DFT results

Compound & Space group & Functional & V/N [A^3/atom] & measured \\
\hline
Bi2SeS2 & Pnma & r2SCAN+D4 & 26.3 & - \\
Ir8Pd3Hg3ZnGa3Al6 & Pmm2 & r²SCAN & 14.9 & - \\
Be5Ru & F-43m, cubic & r²SCAN & 8.7 & - \\
Cl2CuHg2P & I4_1/amd, tetragonal & HSE06 & 29.3 & - \\
Ru2Si2U & I4/mmm, tetragonal & r²SCAN & 16.6 & volume 17.16 Å³/atom (diffraction) \\
Ca16Pt7 & Fm-3m, cubic & r²SCAN & 29.5 & - \\
K3NiS2 & R-3c, rhombohedral & r2SCANh & 30.5 & - \\
NdNiSi2 & Cmcm, orthorhombic & r²SCAN & 17.2 & - \\